Computed values

formula & space group & system & method & remark & result & experiment \\
\hline
FeH5LiTh & C2221 & - & r2SCAN meta-GGA & - & ΔE_f -0.41 eV per atom & - \\
Lu4O4SSe & P2/c & - & GGA-PBE & - & ΔE_f -3.06 eV per atom & - \\
BiO2 & C2/c & - & r2SCAN+D3 & - & volume 14.0 Å³ per atom & volume 13.98 Å³/atom (diffraction) \\
Au3BaCs & Pm-3m & - & HSE06 hybrid DFT & - & calculated direct gap E_g^dir 2.19 eV & - \\
Ag3AuTe2 & Pc & - & r2SCAN+rVV10 & - & ΔE_f -0.05 eV per atom & - \\
Ge2SSe & Pm & - & r2SCAN+D4 & - & ΔE_f -0.23 eV per atom & - \\
I5LiNa4 & Immm & - & r2SCAN+rVV10 & - & calculated bandgap energy 4.53 eV & - \\
TlMnCl3 & P4/mbm & - & r2SCAN+U & - & volume 25.3 Å³ per atom & - \\
B4Gd & P4/mbm & - & GGA-PBE & - & density 6.46 g/cm³; cohesive energy 6.34 eV per atom; density of states at the Fermi level 0.12 per eV per atom & density 6.47 g/cm³ (tetragonal) \\
Hf5Ir11Pd2Pt2 & P4/mmm & - & r2SCAN meta-GGA & - & ΔE_f -0.90 eV per atom & - \\
B6CuS3 & C2/m & - & GGA-PBE & - & net magnetization 0.00 μ_B/atom & - \\
ThCr2Si2-type As2BaRh2 & - & - & linear response in PBEsol & - & electron-phonon coupling constant λ 0.47 & - \\
H2MgO2 & Pna21 & - & r2SCAN+rVV10 & - & ΔE_f -1.86 eV per atom & H2MgO2 (brucite, P-3m1): formation enthalpy -924.66 kJ/mol (298.15 K) \\
GeLaNa & Pnma & - & r2SCAN meta-GGA & - & net magnetization 0.00 μ_B/atom & - \\
O2Si & Ama2 & - & r2SCAN meta-GGA & - & ΔE_f -3.01 eV per atom & O2Si (cristobalite): formation enthalpy -909.5 kJ/mol (298 K, marked uncertain) \\
AsLiSe2 & Pca21 & - & r2SCAN meta-GGA & - & q_Bader(Se) -0.73 e & - \\
Mg4O5Pd & C2/m & - & GGA-PBE & - & shear modulus μ 95 GPa; elastic modulus 234 GPa & - \\
EuF2 & Fm-3m & - & the Hubbard-I limit (on PBEsol, with multiplets scaled to measurement) & - & valence of the f ion in the Hubbard-I limit 2 & - \\
KNa2Bi & Fm-3m & - & r2SCAN+rVV10 & - & ΔE_f -0.53 eV per atom & - \\
AuBaLaSn & F-43m & - & GGA-PBE & - & ΔE_f -0.68 eV per atom & - \\
As2Ce2Ni & P63/mmc & - & r2SCAN meta-GGA & - & density 7.10 g/cm³; energy relative to competing phases 33 meV per atom; cohesive energy 5.04 eV per atom; density of states at the Fermi level 0.67 per eV per atom & - \\
chalcopyrite AgGaS2 & I-42d & - & r2SCAN+rVV10 & - & density 4.73 g/cm³; cohesive energy 3.71 eV per atom & density 4.7 g/cm³ \\
LiCoV2O7 & C2 & - & r2SCAN+U & - & ΔE_f -2.08 eV per atom & - \\
CoLa3O & P-3m1 & - & r2SCAN meta-GGA & - & net magnetization 0.25 μ_B/atom & - \\
Ag2GdPd5 & Immm & - & r2SCAN meta-GGA & - & volume 16.7 Å³ per atom & - \\
O4SZn & I-4 & - & GGA-PBE & - & ΔE_f -1.41 eV per atom & O4SZn (orthorhombic, Pnma): formation enthalpy -982.8 kJ/mol (298 K) \\
BeGa2Te4 & I-4 & - & r2SCAN+rVV10 & - & ΔE_f -0.41 eV per atom & - \\
B6Cr2Nd & Immm & - & GGA-PBE & - & density 6.11 g/cm³; energy relative to competing phases 16 meV per atom; density of states at the Fermi level 0.48 per eV per atom & - \\
KOH·4H2O & Amm2 & no spin & r2SCAN+rVV10 & - & volume 7.8 Å³ per atom & KH9O5 (P21/c): volume 9.34 Å³/atom (diffraction) \\
Pd6SbTm & P4/mmm & - & r2SCAN meta-GGA & 4f moments left out & net magnetization 0.00 μ_B/atom & - \\
AuNa2O3Y & P4/mmm & - & r2SCAN+rVV10 & - & density 6.63 g/cm³; energy relative to competing phases 45 meV per atom; cohesive energy 4.84 eV per atom & - \\
C2CaFeO6 & R-3 & - & PBEsol+U+V (U and V by linear response) & - & largest atomic magnetic moment from PBEsol+U+V 3.46 μ_B & - \\